{"formula": "chalcopyrite CuAlS2", "sg": "I-42d, tetragonal", "case": "substitutional vanadium impurity at the Cu site, site fraction 1/10", "xc": "DFT-HSE06", "calculated widest DOS gap near the Fermi level E_F [eV]": 1.170, "calculated energy gap between occupied and unoccupied states [eV]": 1.170, "cell spin magnetic moment [Bohr magnetons]": 4, "maximum atom-resolved spin moment [Bohr magnetons]": 2.886, "experiment": "undoped CuAlS2 (I-42d): band gap 3.49 eV (300 K, optical)"}
{"formula": "cubic NaBaCoH6", "sg": "F-43m, cubic", "case": "substitutional Ca impurity at the Ba site (Ca(Ba)), site fraction 1/4", "xc": "mTASK", "calculated widest DOS gap near the Fermi level E_F [eV]": 3.490, "calculated energy gap between occupied and unoccupied states [eV]": 3.490}
{"formula": "monoclinic Ta4Nb2C5(1 1 0) surface", "sg": "C2/m, monoclinic", "case": "13.5 Å thin film", "xc": "DFT-HSE06", "remark": "doubtful: it includes the strain energy of another functional's geometry", "surface energy [J/m2]": 3.06}
{"formula": "monoclinic Sr4Au5Ge3", "sg": "Cm, monoclinic", "case": "neutral Au vacancy (V(Au)) (site 1 of 5), 36-atom simulation cell", "xc": "DFT-r2SCAN", "average outward movement of the atoms coordinating the defect site [Å]": -0.022, "maximum host-atom displacement [Å]": 0.175}